Computed values

Calculations on a (10-10) film of PtCrSb2 (about 7 Å thick, with P for the outermost Sb) with LDA yield an electronic density of states near the Fermi level (within about 0.2 eV) of 0.652 states/eV per atom, a spin polarization near E$_F$ of 19.69 % and a largest single-site spin moment (m$_{max}$) of 2.844 Bohr magnetons.
With r²SCAN, we obtain for V$_{Ta}^{×}$ in ordered Ta$_{0.5}$Nb$_{0.5}$N [Imm2] (32 atoms per supercell, pure elements as reference) (remark: doubtful: it includes the strain energy of another functional's geometry) a defect formation enthalpy ΔH$_f$ of 3.4 eV.
With PBE, we obtain for a neutral Sn vacancy in SnSiO4 [Cmmm] (under +1% of biaxial strain in the (001) plane ({001} on the underlying tetragonal axes), 24-atom cell, from the pure elements) (remark: doubtful: it includes the strain energy of another functional's geometry) a defect formation enthalpy ΔH$_f$ of 8.5 eV.
Calculations on Fe$_{Al}^{×}$ in AlB$_2$Fe$_2$ [Cmmm] (cell size N$_{atoms}$ = 25) with PBE yield an electronic density of states near the Fermi level (within about 0.4 eV) of 0.511 states/eV per atom, a spin polarization near E$_F$ of -13.73 %, a total spin magnetic moment of the cell of 16.76 Bohr magnetons and a largest single-site spin moment (m$_{max}$) of 2.603 Bohr magnetons.
Calculations on S$_4$TaW [P$\bar{6}$m2] with PBE+D3(BJ) yield a cell parameter a of 3.228 angstrom and a c lattice constant of 12.03 angstrom.
With PBE0@PBE, we obtain for potassium metazirconate [Pnma] a calculated max. energy gap near E$_F$ of 6.120 eV and a calculated E$_{gap}$ (HOMO-LUMO) of 6.120 eV.
With MACE-MPA-0 (machine-learned potential), we obtain for BiGaNi$_2$ [Pmn2$_1$] (remark: without LO-TO splitting) a maximum zone-center phonon frequency (no LO-TO splitting) of 216 1/cm.
Calculations on CNTi$_2$ [P4/mmm] with PET-OMAD-S (machine-learned potential) yield a Debye temperature from elastic wave velocities of 897.4 K.
Calculations on the ordered Ga$_{0.5}$Al$_{0.5}$P(11$\bar{2}$0) surface [P3m1] (5.8 Å thick layer) with LDA yield an EA of 4.7 eV.
Calculations on a (11$\bar{2}$0) slab of ordered GaP$_{0.5}$Sb$_{0.5}$ (~8 Å thick, outermost Sb replaced by As) with LDA yield an ionization potential (IP) of 5.4 eV.
With PBE+D3(BJ), we obtain for In$_{Se}^{×}$ (site 1 of 3) in ordered In$_{0.75}$Ga$_{0.25}$Se$_{0.75}$S$_{0.25}$ [P3m1] (cell size N$_{atoms}$ = 32) a calculated max. energy gap near E$_F$ of 0.279 eV and a calculated E$_{gap}$ (HOMO-LUMO) of 0.000 eV.
With PBE, we obtain for the CoIrSi$_2$(001) surface [P2$_1$] (9.2 Å thick layer) a surface formation energy of 1.5 J/m².
With PBEsol, we obtain for C$_{P}$ in pyrite-type silicon diphosphide [Pa$\bar{3}$] (site fraction 1/16) an electronic density of states near the Fermi level (within about 0.4 eV) of 0.176 states/eV per atom.
Calculations on the (11-20) surface of RbSbF6 [R-3] (15.5 Å film) with r²SCAN yield an EA of 4.0 eV.
Calculations on the ScY(11$\bar{2}$0) surface [P$\bar{6}$m2] (13.8 Å thick layer) with PBEsol yield a surface formation energy of 1.2 J/m².
Calculations on Si$_5$Sn [P2/m] with MACE-MPA-0 (machine-learned potential) yield a K$_0$ of 77 GPa.
With PET-OMAD-S (machine-learned potential), we obtain for the (11-20) surface of PbSnSeTe [R3m] (8.7 Å film) a surface formation energy of 0.3 J/m².
Calculations on the GeSi$_5$(100) surface [Imm2] (3.9 Å layer with hydrogen surface passivation) with LAK yield a calculated E$_g$ of 2.6 eV.
With non-SCC DFTB (tight binding), we obtain for α-cristobalite SiO2 [P41212] a volume per atom of 14 A^3/atom. Experimentally, it has a volume of 14.35 Å³/atom (diffraction).
With PBEsol, we obtain for Sn substituting for Ga in InGaTe2 [I4/mcm] (1 in 8) a cell parameter a of 8.243 angstrom, a c lattice constant of 6.767 angstrom, a ⟨d⟩ from the doped site to its 4 NNs of 2.888 angstrom and a relative change in mean atomic volume of 1.070 %.
With LDA (VWN), we obtain for the MnV(110) surface [Pm$\bar{3}$m] (8.0 Å thick layer) (remark: doubtful: it includes the strain energy of another functional's geometry) a surface formation energy of 3.6 J/m².
Calculations on the (11-20) surface of AuCu [P-6m2] (7.1 Å film) with PBEsol+D3(BJ) yield a workfunction of 4.5 eV.
With PET-OMAD-S+D3(BJ) (machine-learned potential), we obtain for a 2D form of ordered SnS$_{0.75}$Se$_{1.25}$ [Pm] (1L) a heat of formation of -0.3 eV atom⁻¹.
Calculations on N$_{O}$ (site 3 of 4) in AgHf$_2$LaO$_6$ [Pmn2$_1$] (site fraction 1/24) with PBE yield a total spin magnetic moment of the cell of 1 Bohr magnetons and a largest single-site spin moment (m$_{max}$) of 0.372 Bohr magnetons.
With PBE, we obtain for the NiAs-type chromium(II) telluride(11$\bar{2}$0) surface (8.1 Å thick layer) an electronic density of states near the Fermi level (within about 0.4 eV) of 0.495 states/eV per atom, a spin polarization near E$_F$ of 61.23 % and a largest single-site spin moment (m$_{max}$) of 4.399 Bohr magnetons.
With PBE, we obtain for the (001) surface of ScAlO3 perovskite [Pnma] (9.8 Å film) an ionization potential (IP) of 6.5 eV.
Calculations on the (311) surface of Al [Fm-3m] (3.6 Å film) with PBEsol yield an electronic density of states near the Fermi level (within about 0.2 eV) of 0.638 states/eV per atom.
With PBE, we obtain for Sb substituting for Si in GeSiO4 [P21/c] (25% Sb) a cell parameter a of 5.326 angstrom, a b-axis length of 4.468 angstrom, a c lattice constant of 5.326 angstrom, a ⟨d⟩ from the doped site to its 6 NNs of 2.034 angstrom and a relative change in mean atomic volume of 8.739 %.
With PBE, we obtain for ordered In$_{0.25}$Al$_{0.25}$Ga$_{0.5}$P [Cm] a shortest interatomic distance of 2.365 angstrom.
With SevenNet-l3i5 (machine-learned potential), we obtain for GeN$_4$Sn$_2$ [P2$_1$/m] a heat of formation of 0.2 eV atom⁻¹.
With SevenNet-0+D3(BJ) (machine-learned potential), we obtain for V$_{Ga}^{×}$ in ordered Sc$_{0.5}$Ga$_{0.25}$Al$_{0.25}$N [I$\bar{4}$] (32 atoms per supercell, pure elements as reference) a defect formation enthalpy ΔH$_f$ of 7.2 eV.
With PBEsol, we obtain for ordered Mg$_{0.5}$Hg$_{0.5}$Se$_{0.5}$Te$_{0.5}$ [R3m] a cell parameter a of 4.434 angstrom and a c lattice constant of 21.43 angstrom.